AlInGa2O6 [Cm, #8] was studied in SevenNet-l3i5 (machine-learned potential), where its GH equals 47.49 GPa, its VRH Young's modulus equals 128.1 GPa, its highest zone-center phonon frequency of the computed cell equals 758.3 cm⁻¹ and its InGaO3–AlGaO3 mixing energy (Cm endmembers as reference) equals 54.37 meV per atom.

Within PET-OMAD-S (machine-learned potential), ordered Mg0.8Cd0.2S [I-4m2, #119] is found to have a GH of 17.16 GPa, a VRH Young's modulus of 46.75 GPa, an elastic tensor component C11 of 85.22 GPa, an elastic tensor component C12 of 35.18 GPa, an elastic tensor component C13 of 50.35 GPa and an elastic tensor component C33 of 68.12 GPa.

Al2InB3N6 [P31m] was studied in GGA-PBEsol, where its GH equals 96.34 GPa, its VRH Young's modulus equals 253.2 GPa, its highest zone-center phonon frequency of the computed cell equals 1047 cm⁻¹, its Hill-averaged Poisson ratio equals 0.314, its polycrystalline longitudinal sound velocity equals 8.949 km/s and its polycrystalline transverse sound velocity equals 4.657 km/s.

Within PET-OMat-S (machine-learned potential), zirconium silicate [C2, #5] is found to have a GH of 28.48 GPa, a VRH Young's modulus of 73.43 GPa, a Hill-averaged Poisson ratio of 0.289, a polycrystalline longitudinal sound velocity of 5.641 km/s, a polycrystalline transverse sound velocity of 3.071 km/s and an elastic-constant Debye temperature TD of 398.2 K. Experiment gives ZrSiO4 (zircon, I41/amd) a shear modulus of 98.5 GPa (293 K, resonant ultrasound spectroscopy), a Young's modulus of 226 GPa (ceramic, sintered product), a Poisson's ratio of 0.25 (298 K) and a Debye temperature of 725 K (derived from elastic constants). Experiment gives ZrSiO4 (zircon, metamict) a longitudinal speed of sound of 8.308 km/s (single crystal, 298 K, metamict (radiation-damaged), Hill average from single-crystal elastic constants, ultrasonic pulse) and a transverse speed of sound of 4.479 km/s (single crystal, 298 K, metamict (radiation-damaged), Hill average from single-crystal elastic constants, ultrasonic pulse).

Within GGA-PBEsol, CdHgZn2Se3S [Pm, #6] is found to have a GH of 20.40 GPa, a VRH Young's modulus of 54.80 GPa, a highest zone-center phonon frequency of the computed cell of 259.6 cm⁻¹ and a CdHgZn2S4–CdHgZn2Se4 mixing energy (Pm endmembers as reference) of 16.88 meV per atom.

YNbN2S [P-6m2, #187] was studied in GGA-PBEsol, where its GH equals 66.23 GPa, its VRH Young's modulus equals 174.4 GPa, its elastic tensor component C11 equals 253.5 GPa, its elastic tensor component C12 equals 148.2 GPa, its elastic tensor component C13 equals 100.6 GPa and its elastic tensor component C33 equals 232.7 GPa.

Hg4SeTeS2 [Pmm2, #25] was studied in Stillinger-Weber (force field), where its GH equals 18.97 GPa, its VRH Young's modulus equals 51.11 GPa, its highest zone-center phonon frequency of the computed cell equals 335.1 cm⁻¹, its Hg4SeTe3–Hg4SeS3 mixing energy (Pmm2 endmembers as reference) equals 11.57 meV per atom, its Hill-averaged Poisson ratio equals 0.347 and its polycrystalline longitudinal sound velocity equals 3.177 km/s.

In2GaAlSb3As [Pmm2, #25] was studied in PET-OMat-S (machine-learned potential), where its GH equals 23.64 GPa, its VRH Young's modulus equals 60.08 GPa, its highest zone-center phonon frequency of the computed cell equals 292.8 cm⁻¹, its In2GaAlSb4–In2GaAlAs4 mixing energy (Pmm2 endmembers as reference) equals 20.64 meV per atom, its Hill-averaged Poisson ratio equals 0.271 and its empirical Vickers hardness estimate equals 3.570 GPa.

Ti2Al5 [R-3m, #166] was studied in MACE-MPA-0 (machine-learned potential), where its GH equals 29.54 GPa, its VRH Young's modulus equals 80.18 GPa, its elastic tensor component C11 equals 128.7 GPa, its elastic tensor component C12 equals 76.36 GPa, its elastic tensor component C13 equals 68.74 GPa and its elastic tensor component C33 equals 158.2 GPa.

YInScAlN4 [Cm, #8] was studied in PET-OMat-S (machine-learned potential), where its GH equals 45.47 GPa, its VRH Young's modulus equals 122.0 GPa, its highest zone-center phonon frequency of the computed cell equals 635.8 cm⁻¹, its Hill-averaged Poisson ratio equals 0.342, its polycrystalline longitudinal sound velocity equals 6.375 km/s and its polycrystalline transverse sound velocity equals 3.124 km/s.

ordered PdGe0.5Si0.5 [P2_1, #4] was studied in PET-MAD-S 1.6 (machine-learned potential), where its GH equals 17.17 GPa and its VRH Young's modulus equals 47.48 GPa.

Within PET-MAD-S 1.6 (machine-learned potential), TiTaSi2 [Immm, #71] is found to have a GH of 73.33 GPa and a VRH Young's modulus of 189.1 GPa.

Within PET-OMAD-S (machine-learned potential), Ta3C2P [R32, #155] is found to have a GH of 105.9 GPa, a VRH Young's modulus of 277.2 GPa, a highest zone-center phonon frequency of the computed cell of 480.3 cm⁻¹ and a TaP–TaC mixing energy (P-6m2 endmembers as reference) of 183.7 meV per atom.

Within PET-OMat-S (machine-learned potential), TaIrCo2 [P4/mmm, #123] is found to have a GH of 154.9 GPa, a VRH Young's modulus of 387.1 GPa, an elastic tensor component C11 of 417.5 GPa, an elastic tensor component C12 of 224.0 GPa, an elastic tensor component C13 of 163.2 GPa and an elastic tensor component C33 of 390.9 GPa.

Within GGA-PBE, tiemannite (mercury selenide) is found to have a GH of 13.91 GPa, a VRH Young's modulus of 37.63 GPa, an elastic tensor component C11 of 52.62 GPa, an elastic tensor component C12 of 37.71 GPa, an elastic tensor component C44 of 21.09 GPa and a Hill-averaged Poisson ratio of 0.353. In experiments on it, the shear modulus is 14.8 GPa (isotropic average of measured elastic constants), the C11 is 69 GPa (0 K, 10 MHz ultrasonic pulse-echo), the C12 is 43.1 GPa (single crystal, 298 K), the C44 is 22.7 GPa (ultrasonic wave velocities) and the Poisson's ratio is 0.361 (isotropic average of measured elastic constants).

Within PET-MAD-S 1.6 (machine-learned potential), ZrWN2 [P-6] is found to have a GH of 151.1 GPa, a VRH Young's modulus of 384.7 GPa, an elastic tensor component C11 of 448.7 GPa, an elastic tensor component C12 of 203.2 GPa, an elastic tensor component C13 of 171.4 GPa and an elastic tensor component C33 of 558.4 GPa.

Within MACE-MPA-0 (machine-learned potential), Na4MnFeCl8 [P2/m, #10] is found to have a GH of 9.36 GPa, a VRH Young's modulus of 24.41 GPa and a Hill-averaged Poisson ratio of 0.304.

Within PET-MAD-S 1.6+D3(BJ) (machine-learned potential), CsRb4Ca2As3 [I4/mmm, #139] is found to have a GH of 14.40 GPa, a VRH Young's modulus of 35.64 GPa, an elastic tensor component C11 of 43.62 GPa, an elastic tensor component C12 of 16.45 GPa, an elastic tensor component C13 of 10.78 GPa and an elastic tensor component C33 of 40.88 GPa.

Pb8Se3STe4 [I4/mmm, #139] was studied in PET-MAD-S 1.6 (machine-learned potential), where its GH equals 19.01 GPa, its VRH Young's modulus equals 49.13 GPa, its highest zone-center phonon frequency of the computed cell equals 148.2 cm⁻¹, its Hill-averaged Poisson ratio equals 0.292, its polycrystalline longitudinal sound velocity equals 2.872 km/s and its polycrystalline transverse sound velocity equals 1.556 km/s.

BaSrTiSnO6 [Pmmm, #47] was studied in rigid-ion Morse (force field), where its GH equals 90.87 GPa, its VRH Young's modulus equals 229.2 GPa, its highest zone-center phonon frequency of the computed cell equals 751.4 cm⁻¹, its Hill-averaged Poisson ratio equals 0.261, its polycrystalline longitudinal sound velocity equals 6.738 km/s and its polycrystalline transverse sound velocity equals 3.832 km/s.

Rb4ClF3 [Pm-3m, #221] was studied in GGA-PBEsol, where its GH equals 11.70 GPa, its VRH Young's modulus equals 29.93 GPa, its highest zone-center phonon frequency of the computed cell equals 217.8 cm⁻¹, its RbF–RbCl mixing energy (Fm-3m endmembers as reference) equals 90.17 meV per atom, its Hill-averaged Poisson ratio equals 0.279 and its polycrystalline longitudinal sound velocity equals 3.341 km/s.

Hf3Zn2CoGa3 [P-6, #174] was studied in PET-OMat-S (machine-learned potential), where its GH equals 34.31 GPa, its VRH Young's modulus equals 93.55 GPa, its highest zone-center phonon frequency of the computed cell equals 230.3 cm⁻¹, its Hill-averaged Poisson ratio equals 0.364, its polycrystalline longitudinal sound velocity equals 3.929 km/s and its polycrystalline transverse sound velocity equals 1.819 km/s.

Within PET-MAD-S 1.6 (machine-learned potential), Cd5SSe2Te2 [R3m, #160] is found to have a GH of 15.31 GPa, a VRH Young's modulus of 41.18 GPa, an elastic tensor component C11 of 68.77 GPa, an elastic tensor component C12 of 33.27 GPa, an elastic tensor component C13 of 30.24 GPa and an elastic tensor component C33 of 74.32 GPa.

SnGeSeTe [Pm] was studied in rVV10, where its GH equals 12.65 GPa, its VRH Young's modulus equals 32.62 GPa and its Hill-averaged Poisson ratio equals 0.290.